Computed values

Ti<sub>5</sub>Ga<sub>4</sub> intermetallic in No. 193 (+1% uniaxial strain parallel to [0001]) was studied in r²SCAN, where its volume equals 16.0 Å³ per atom. In the lab, unstrained Ti5Ga4 (P63/mcm) shows a volume of 16.21 Å³/atom (diffraction).

Within GGA-PBEsol, RuNiGe<sub>2</sub> (ruthenium nickel germanide) in No. 4 (under biaxial strain of -2.4% in the (010) plane) is found to have a volume of 13.0 Å³ per atom.

hcp copper in No. 194 (under biaxial strain of -1.6% in the (0001) plane) was studied in MEAM (force field), where its volume equals 11.5 Å³ per atom. When unstrained Cu (Fm-3m) is measured, the volume is 11.81 Å³/atom (diffraction).

Y<sub>3</sub>ScCu<sub>4</sub> intermetallic in No. 229 (under biaxial strain of -0.5% in the (111) plane) was studied in SevenNet-0 (machine-learned potential), where its volume equals 20.0 Å³ per atom.